| Crystal | Space group | System | measured | Method | Remark | Result |
|---|---|---|---|---|---|---|
| Sr2YH7 | Immm | - | - | rev-vdW-DF2 | - | theoretical band gap 0.33 eV |
| NbKN₂ | Pbca | - | - | a calculation of effective masses (r2SCAN on HSE06's structure, without spin-orbit coupling) | - | electron mass in the lightest direction 0.95 mₑ; electron mass in the heaviest direction 2.08 mₑ; density-of-states mass of the electrons 2.12 mₑ; electrons' distance to the next band at their edge 0.08 eV; electrons' least distance to the next band, among the states near their edge 0.00 eV; distance from the electrons' edge to the other spin's 0.00 eV |
| Li₄Ge₅O₁₂ | I2₁2₁2₁ | - | - | DFT-r2SCAN | - | net magnetic moment 0.00 μB/atom |
| β-zinc oxalate | - | - | - | r2SCAN+D4 | - | density 3.58 g/cm³; energy above competing phases 84 meV/atom |
| BeCd₃Te₄ | P4̄3m | - | - | DFT-r2SCAN | without LO-TO splitting | highest zone-center phonon frequency 383 cm-1 |
| GaMgLi₄ | P6/mmm | - | - | DFT-r2SCAN | - | net magnetic moment 0.00 μB/atom |
| Ni₄LuP₂ | P4₂/mnm | - | - | DFT-r2SCAN | - | volume 12.4 Å³/atom |
| In₃ScBr₆ | R3̄ | gap: HSE06, wavelength: 589, thickness: 500 | - | an independent-particle absorption spectrum (r2SCAN, shifted to HSE06's gap) | - | theoretical height of the onset of absorption above the band gap 0.31 eV; spread of the onset of absorption between polarisations 0.02 eV; absorption coefficient at 589 nm 0.00 per μm; limiting solar efficiency of a film 500 nm thick 3.0 %; refractive index at 589 nm 2.33; birefringence at 589 nm 0.040 |
| TaH₃As₂O₉ | Cc | - | - | DFT-r2SCAN | - | net magnetic moment 0.00 μB/atom |
| cubic Laves phase Zn₂Hf | - | - | - | DFT-PBEsol | - | density 10.86 g/cm³; states at Fermi level 0.84 per eV per atom |
| PdLi₂S₂ | Immm | - | - | r2SCAN+rVV10 | - | formation energy -0.98 eV/atom |
| GdCsS₄ | P4/nbm | - | - | time-dependent LDA | - | main peak of electron energy loss by TDDFT 20.6 eV |
| Ir₂GdSi₂ | P4/nmm | - | - | DFT-r2SCAN | - | largest atomic moment 7.09 μB; magnetisation 0.00 T; size of the spin polarisation at Fermi level 0.0 %; lead of parallel spins over the best other order -7 meV per magnetic atom |
| K2NiF4-type barium orthoplumbate | - | - | volume = 17.53 Å³/atom (diffraction) | DFT-HSE06 | - | volume 17.6 Å³/atom |
| Lu2IrSi3 | P6/mmm | - | - | r2SCAN+rVV10 | - | highest plasma frequency of any direction 4.77 eV; difference between the highest and the lowest plasma frequency 1.62 eV |
| TiNaRbO₃ | C2/c | gap: G0W0, wavelength: 589, thickness: 500 | - | r2SCAN+rVV10 with independent particles and G0W0's gap, at long wavelengths | - | long-wave refractive index by independent particles 1.76; long-wave birefringence by independent particles 0.084 |
| GaV₃Ta₂ | P6₃/mmc | - | - | r2SCAN, from the Fermi surface | - | mean plasma frequency 3.46 eV |
| BiPbTe₄ | P2/m | - | - | r2SCAN+rVV10 | - | density 7.60 g/cm³; energy above competing phases 156 meV/atom; cohesive energy 2.73 eV/atom; states at Fermi level 0.53 per eV per atom |
| Pd₃Ba₄Si₅ | R3 | - | - | DFT-PBEsol | - | lowest plasma frequency of any direction 1.88 eV; highest plasma frequency of any direction 1.89 eV; root-mean-square Fermi velocity 2.78 10⁵ m/s; resistivity times mean free path 40.8 10⁻¹⁶ Ω m²; resistivity times mean free path, along the best axis 38.6 10⁻¹⁶ Ω m²; resistivity times mean free path, along the worst axis 42.0 10⁻¹⁶ Ω m² |
| Ca₂PI | R3̄m | - | - | r2SCAN+rVV10 with independent particles and HSE06's gap, at 589 nm | - | birefringence at 589 nm, if that lies below the direct gap 0.045; refractive index at 589 nm, if that lies below the direct gap 2.55 |
| Cu₂ThGe₂ | I4/mmm | - | - | DFT-r2SCAN | - | volume 17.5 Å³/atom |
| Na₅C₂N₇ | I4/mmm | start: r²SCAN | - | G₀W₀@r2SCAN | - | least direct gap by G0W0 from r2SCAN 5.55 eV; excess of the least direct gap over the band gap by G0W0 from r2SCAN 0.00 eV |
| Sb₂O₅C | Cc | - | - | r2SCAN+rVV10 | - | change of the mean refractive index with pressure 35.08 10⁻³ per GPa; largest stress-optic coefficient 19.7 per TPa; largest acousto-optic figure of merit for longitudinal sound 55.09 10⁻¹⁵ s³/kg; largest Brillouin figure n⁷p²/ρv 700.6 10⁻⁹ m² s/kg |
| RbLaAu2Hg2 | P-3m1 | - | - | DFT-r2SCAN | - | net magnetic moment 0.00 μB/atom |